DFT results

Q: What does DFT-PBE give for B₂NAs (No. 8)?
A: The density of electronic states g(E) within roughly 0.2 eV on either side of the Fermi level is 0.203 states/eV per atom and the mean Fermi velocity ⟨vF⟩ is 4.961 10⁵ m/s.

Task: estimate the DFT-PBE result for an isolated sheet of ordered W₀.₅Mo₀.₅Se₁.₅Te₀.₅ (+1.5% uniaxial strain along a shortest lattice vector, other dimensions held) (remark: doubtful).
Answer: E_vac − E_VBM 5.27 eV

Task: estimate the DFT (LDA) result for SnSeTe (No. 164).
Answer: density of electronic states g(E) within roughly 0.2 eV on either side of the Fermi level 0.474 states/eV per atom

Q: What does DFT-PBEsol give for HfSnO₄ (No. 11)?
A: The volume is 11.5 Å³ per atom.

Q: What does DFT (LDA) give for AlGaSb2 (P-4m2)?
A: The volume is 28.1 Å³ per atom.

Q: What does DFT-PBE give for NbSiC₂ (No. 160) (remark: without LO-TO splitting)?
A: The highest optical phonon frequency at Γ is 682 1/cm.

Q: What does DFT-PBEsol give for Pt₅Rh₃ (No. 139) (+1% biaxial strain in the (001) plane, other dimensions held)?
A: The density of electronic states g(E) within roughly 0.2 eV on either side of the Fermi level is 1.798 states/eV per atom, the strain energy is 5.661 meV/atom and the mean in-plane stress σ∥ (positive = tensile) is 5.973 GPa.

Q: What does GW (G0W0 from PBE) give for ordered SnS₁.₅Se₀.₅ (No. 156)?
A: The theoretical VBM–CBM gap is 1.23 eV.

Task: estimate the DFT-PBEsol result for BaSn₂ (No. 164).
Answer: volume 34.6 Å³ per atom
In the lab, it shows a volume of 34.65 Å³/atom (293 K, diffraction).

Task: estimate the DFT-PBEsol result for titanium monosilicide (TiSi) (No. 65) (-1.5% biaxial strain in the (001) plane).
Answer: volume 14.0 Å³ per atom

Task: estimate the DFT-PBE result for La₂InAl₂Sb (No. 44) (-3% biaxial strain in the (001) plane).
Answer: strain energy 14.73 meV/atom and mean in-plane stress σ∥ (positive = tensile) -2.914 GPa

Task: estimate the optB88-vdW result for ordered AlAs₀.₅Sb₀.₅ (No. 160).
Answer: ΔHf -0.42 eV atom⁻¹

Task: estimate the r²SCAN+D3(BJ)-ATM result for Ba₃Ti₂SnO₉ (No. 65) (-1.2% uniaxial strain along [100]) (remark: doubtful).
Answer: hole effective mass (harmonic mean over directions) 1.194 m_0

Q: What does DFT-PBE give for NaAuO (No. 123)?
A: The volume is 16.4 Å³ per atom.

Task: estimate the rigid-ion Morse (force field) result for ZrSi₂O₆ (No. 21) (-3% uniaxial strain along [010]).
Answer: strain energy 2.723 meV/atom and σ (uniaxial, tension positive) -1.543 GPa

Q: What does DFT (r2SCAN) give for Zr3SnO8 (Pm-3m)?
A: The volume is 11.0 Å³ per atom.

Q: What does PET-OMAD-S (machine-learned potential) give for ordered Mg₀.₅Cd₀.₅Se (No. 156)?
A: The compression modulus is 47 GPa.

Task: estimate the SevenNet-l3i5 (machine-learned potential) result for Ga₄N (No. 221).
Answer: ΔHf 0.27 eV atom⁻¹

Task: estimate the DFT-PBEsol result for LaO (Fm-3m).
Answer: ν (Hill average) 0.286, polycrystalline P-wave velocity 5.491 km s⁻¹, transverse elastic wave velocity in the polycrystal 3.006 km s⁻¹ and elastic-constant Debye temperature TD 392.0 K
Experiment gives it a Debye temperature of 305 K (polycrystal, calorimetric, normal-state heat capacity).

Q: What does SCAN give for Ti₂W₃ (No. 69) (-2.25% biaxial strain in the (010) plane, other dimensions held)?
A: The density of electronic states g(E) within roughly 0.2 eV on either side of the Fermi level is 1.000 states/eV per atom.

Task: estimate the DFT-PBE result for Zn₆S₃SeTe₂ (No. 156) (+1.6% biaxial strain in the (0001) plane, other dimensions held).
Answer: electron band mass 0.13 m_0

Q: What does DFT-PBE give for CoPt2Ni (Cmmm) (+1% biaxial strain in the (010) plane)?
A: The density of electronic states g(E) within roughly 0.2 eV on either side of the Fermi level is 1.295 states/eV per atom, the mean Fermi velocity ⟨vF⟩ is 2.884 10⁵ m/s, the degree of spin polarisation around EF is -66.41 %, the largest local spin magnetic moment μ_spin is 1.966 μB, the strain energy is 2.180 meV/atom and the mean in-plane stress σ∥ (positive = tensile) is 2.403 GPa.

Q: What does DFT (r2SCAN) give for AgTe₂Se (No. 139) (-4.5% uniaxial strain along [001], other dimensions held)?
A: The density of electronic states g(E) within roughly 0.2 eV on either side of the Fermi level is 0.473 states/eV per atom, the mean Fermi velocity ⟨vF⟩ is 7.618 10⁵ m/s and the σ (uniaxial, tension positive) is -5.141 GPa.

Q: What does rev-vdW-DF2 give for AlB3N4 (Pm) (-2% uniaxial strain along [100])?
A: The a-axis lattice constant is 4.382 Å, the lattice constant b is 2.637 Å, the unit-cell parameter c is 5.206 Å, the ρ is 3.201 g cm⁻³, the mean NN distance is 1.541 Å and the minimum first-shell coordination distance d_min of Al is 1.819 Å.